Calculated properties

the HfO4Zr (001) surface [P2/c] (7.9 Å slab) was studied in HSE06@PBE, where its conduction band minimum below the vacuum level equals 1.71 eV.

A neutral vacant Zr site (site 1 of 2) in HfO8Zr3 [P-42m] (supercell size: 24 atoms) was studied in PBEsol, where its net μ_spin per cell equals 4 Bohr magnetons and its max. atomic spin moment ms equals 0.612 Bohr magnetons.

Experiment gives ZrO2 (phase not stated) a formation enthalpy of -3.8023 eV/atom (298 K). ZrO2 [P42/nmc] was studied in LDA (remark: doubtful: it includes the strain energy of another functional's geometry), where its E_f equals -3.88 eV/atom.

A sheet of MgZnSn6O8 was studied in PBE+D3 (remark: doubtful), where its IP equals 5.15 eV.

A neutral vacant Mn site in layered Li2MnO3 (36-site supercell, all Δμ = 0 relative to the elemental phases) was studied in LDA (remark: doubtful: it includes the strain energy of another functional's geometry), where its formation enthalpy equals 7.97 eV.

Within LDA, the Al2CoPt (010) surface [Pmc21] (20.6 Å slab) is found to have a D(E) averaged from about 0.2 eV below to about 0.2 eV above EF of 0.674 states/eV per atom.

In the lab, CoSbZr (F-43m) shows a = 6.074 Å (300 K, powder XRD). Within PBE, half-Heusler CoSbZr [F-43m] is found to have a lattice parameter a of 6.097 Å, a ρ of 7.970 g cm⁻³, a mean NN distance of 2.640 Å and a mean separation ⟨d⟩ between antimony and its 4 closest neighbors of 2.640 Å.

The (001) surface of Ti2N [I41/amd] (4.4 Å film) was studied in LDA, where its mean NN distance equals 2.059 Å, its separation of the film's two opposite outermost atomic planes equals 2.480 Å and its minimum atomic pair distance r_min equals 2.055 Å.

Within r2SCAN, a sheet of Janus SSeSn (N = 5 layers) (remark: doubtful) is found to have an IP of 5.62 eV.

A Ta atom occupying a Ti lattice site in NbRu5Ti4 [P4/m] (1 out of 12) was studied in PBEsol, where its D(E) averaged from about 0.4 eV below to about 0.4 eV above EF equals 0.503 states/eV per atom.

A neutral vacant Ag site (next to 1 Bi, 3 In and 10 Li) in Ag2BiInLi4 [R3m] (32-site supercell, all Δμ = 0 relative to the elemental phases) was studied in PET-OMat-S (machine-learned potential), where its formation enthalpy equals 0.91 eV.

the MgO3Zn2 (010) surface [Cmc21] (17.0 Å slab) was studied in PBE, where its conduction band minimum below the vacuum level equals 4.60 eV.

Within PBEsol, the Mo2Si6W (001) surface [C222] (19.8 Å slab) is found to have a surface energy γ of 2.21 J m⁻².

the GeNi2Si (100) surface [Pmn21] (8.4 Å slab) was studied in PBEsol, where its surface energy γ equals 1.92 J m⁻².

the Cu2Ge2La (100) surface [I4/mmm] (8.4 Å slab) was studied in PBEsol, where its D(E) averaged from about 0.2 eV below to about 0.2 eV above EF equals 0.506 states/eV per atom.

CdS [Imm2] (under -1% of biaxial strain in the (110) plane) was studied in PBEsol, where its lattice parameter a equals 4.083 Å, its b lattice parameter equals 4.145 Å and its unit-cell edge length c equals 5.775 Å.

Within PBE, the GeSi3 (010) surface [P21/m] (7.8 Å thick hydrogen-passivated film) is found to have a slab thickness between the outermost non-H nuclei of 5.956 Å and a minimum interatomic distance excluding H atoms of 2.356 Å.

Neutral Ga on the Sb site (site 1 of 2) in AsGa3Sb2 [P3m1] (24-site supercell, all Δμ = 0 relative to the elemental phases) was studied in PBE, where its formation enthalpy equals 0.94 eV.

BiS3Sb [P21/m] was studied in PBE+D3(BJ), where its V/N equals 24.8 Å^3/atom.

In experiments on TiN (Fm-3m), the work function is 4.6 eV. the rocksalt titanium mononitride (001) surface [Fm-3m] (14.9 Å slab) was studied in PBE, where its E_vac − EF equals 2.88 eV.

A Sb atom occupying a Si lattice site (site 2 of 2) in HfO8Si2Zr [I-4m2] (doped with 16.7% antimony) was studied in PBEsol, where its lattice parameter a equals 6.631 Å, its unit-cell edge length c equals 6.147 Å, its average distance from the dopant site to its 4 nearest neighbors equals 1.925 Å and its per-atom volume change ΔV/V0 equals 4.226 %.

Within r2SCAN, Al2Mg3N4 [C2/c] is found to have a mean separation ⟨d⟩ between magnesium and its 6 closest neighbors of 2.283 Å.

Within r2SCAN, the Al3AsP2 (11-20) surface [P3m1] (9.9 Å slab) (remark: doubtful: it includes the strain energy of another functional's geometry) is found to have a surface energy γ of 0.96 J m⁻².

A Pb atom occupying a Ga lattice site (site 2 of 2) in Al2Ga3N5 [I-4m2] (1 out of 15) was studied in PBE, where its lattice parameter a equals 3.203 Å, its unit-cell edge length c equals 22.57 Å, its average distance from the dopant site to its 4 nearest neighbors equals 2.255 Å and its per-atom volume change ΔV/V0 equals 2.373 %.

CdTe2Zn [Cm] was studied in PBEsol, where its computed smallest direct gap equals 0.848 eV.

A sheet of boron nitride [Fmm2] (N = 4 layers) was studied in rev-vdW-DF2, where its IP equals 5.86 eV.

the NbO4Ti (100) surface [Cmmm] (9.9 Å slab) was studied in PBEsol, where its D(E) averaged from about 0.2 eV below to about 0.2 eV above EF equals 0.431 states/eV per atom.

the C40 tantalum disilicide (0001) surface (8.8 Å slab) was studied in PBEsol, where its D(E) averaged from about 0.2 eV below to about 0.2 eV above EF equals 0.770 states/eV per atom.

Within PBE, LaO8Ta2Y [C2] is found to have an orientationally averaged effective hole mass (harmonic average) of 2.029 mₑ.

hexagonal nickel(II) telluride was studied in PBE, where its D(E) averaged from about 0.2 eV below to about 0.2 eV above EF equals 0.600 states/eV per atom.

Within PBE, the CNTi4 (100) surface [I-4m2] (8.3 Å slab) is found to have an E_vac − EF of 2.97 eV.

Within PBE, In5GaPSb4As [Cm] is found to have a ρ of 5.287 g cm⁻³, a mean NN distance of 2.688 Å, a lattice parameter a of 14.87 Å, a b lattice parameter of 4.513 Å, a unit-cell edge length c of 12.79 Å and a β (conventional cell) of 115.1 degrees.